Calculated properties

compound	space group	system	functional	remark	VBM depth below vacuum [eV]	experiment
PtSnHfSe6	-	two-dimensional structure	r2SCAN+rVV10	-	6.05	-
Cd2MgSe3(10-10) surface	P-3m1, No. 164	film 10.3 angstroms in thickness	TASK	-	4.98	-
TaGaO4(001) surface	C2/m, No. 12	film 19.1 angstroms in thickness	r²SCAN	-	7.21	-
NbPo2H	R3m, No. 160	two-dimensional structure, layer count 1	r2SCAN+rVV10+SOC	-	4.35	-
CoRb3H6(110) surface	Fm-3m, No. 225	film 8.9 angstroms in thickness	PBEsol	-	2.63	-
SiSn(001) surface	I213, No. 199	7.1 Å film with H-terminated surfaces	r2SCAN+SOC	-	4.27	-
VN(110) surface	I41md, No. 109	film 7.5 angstroms in thickness	HSE06	-	3.46	-
Zr2S3Se	C2/m, No. 12	two-dimensional structure, 2-layer stack	HSE06+D3	-	6.68	ZrS1.5Se0.5 (alloy, P-3m1): ionisation energy 6.74 eV ((001) face, photoemission threshold)
ZrS2Br2	-	Cl substituting for Br in a sheet, 25% Cl	PBEsol	doubtful: the result may have an error that comes from the set-up or the analysis	6.16	-
Cd2STe(100) surface	Pmn21, No. 31	film 6.5 angstroms in thickness	r2SCAN+D3(BJ)	-	5.77	-
Ca2AsH(100) surface	P4/nmm, No. 129	film 10.9 angstroms in thickness	LDA	-	3.16	-
CoSI	C2/m, No. 12	two-dimensional structure, layer count 1	r2SCAN+rVV10	-	5.27	-
Hg2SnCs2Te4(010) surface	C2/m, No. 12	film 9.4 angstroms in thickness	vdW-DF3-opt2	-	4.12	-
Ga4BAs3Sb2(11-20) surface	R3m, No. 160	film 8.0 angstroms in thickness	r²SCAN	-	4.93	-
SnW2S4Se2	Cm, No. 8	two-dimensional structure, layer count 1	r2SCAN+D3(BJ)	doubtful	5.75	-
CuPS	Pnma	(010) surface, 7.1 Å film	HSE03	doubtful: this k-mesh is coarse for a metal	5.50	-
CdSrBaAs2(010) surface	Cmc21, No. 36	film 8.7 angstroms in thickness	PBEsol	-	2.73	-
BZrN2Cl(100) surface	I-4m2, No. 119	film 5.9 angstroms in thickness	r²SCAN	-	6.21	-
RhRb2F6(11-20) surface	P-3m1, No. 164	film 11.8 angstroms in thickness	HSE06	-	7.51	-
CaSnO3	Pnma	(100) surface, 11.4 Å film	HISS+SOC	-	7.93	CaSnO3 (Pnma): ionisation energy 8.207 eV (film, 17 nm, in situ UPS)
BiSrSe2F	-	two-dimensional structure	PBEsol	-	5.26	-
Ga2TeSe	P3m1, No. 156	two-dimensional structure, 3-layer stack	PBEsol+D3(BJ)	doubtful	4.48	-
NaCsTe(100) surface	P4/nmm, No. 129	film 13.1 angstroms in thickness	HSE06	-	4.21	-
Pb2CaTe3(010) surface	Immm, No. 71	film 12.8 angstroms in thickness	vdW-DF3-opt1	-	4.71	-
SrTa2O6	P-31m	(11-20) surface, 10.6 Å film	HSE06	-	8.67	-
Zn4MgSe4Te(010) surface	Cm, No. 8	film 4.1 angstroms in thickness	HISS	-	6.72	-
RhBr3	C2/m	sheet, 2 layers	rVV10	-	6.16	-
SrGeV2O8	C2/m	(100) surface, 4.2 Å film	HSE06	-	7.46	-
HgZn2S2Se	R3m	(11-20) surface, 7.9 Å film	PBEsol	-	5.71	-
NaKRbSb(110) surface	F-43m, No. 216	film 5.8 angstroms in thickness	r²SCAN	-	1.93	-
YBa2O3F(100) surface	P4/nmm, No. 129	film 10.8 angstroms in thickness	HSE06	-	4.37	-
NaCsPo(100) surface	P4/nmm, No. 129	film 8.0 angstroms in thickness	TASK	-	3.70	-